{"compound": "LiPbIF2", "space_group": "P4mm", "method": "r2SCAN+rVV10", "computed electronic band gap [eV]": 3.29}
{"compound": "FrAgAt2", "space_group": "I-4m2", "method": "r2SCAN+rVV10", "theoretical density [g cm⁻³]": 7.02, "formation energy ΔEcp relative to the most competing phases [meV atom⁻¹]": 25}
{"compound": "AcPt2Si", "space_group": "Cmcm", "method": "DFT (r2SCAN)", "theoretical density [g cm⁻³]": 12.69, "formation energy ΔEcp relative to the most competing phases [meV atom⁻¹]": -43, "cohesive energy of the solid [eV/atom]": 6.09, "DOS at EF [per eV per atom]": 0.47}
{"compound": "wurtzite MnO", "method": "r2SCAN+U", "volume [Å³/atom]": 13.3, "experimental value": "volume 13.26 Å³/atom (diffraction)"}
{"compound": "BiAsTe", "space_group": "P21/m", "method": "DFT (PBE)", "enthalpy of formation [eV/atom]": -0.02}
{"compound": "K2Li3Mn3O8", "space_group": "C2", "method": "r2SCAN+U", "theoretical density [g cm⁻³]": 2.78}
{"compound": "AgBiF4", "space_group": "P4/mmm", "method": "hybrid DFT (HSE06)", "computed electronic band gap [eV]": 3.81}
{"compound": "NaInSn", "space_group": "P3112", "system": "ISPIN = 1", "method": "DFT (r2SCAN)", "volume [Å³/atom]": 28.2}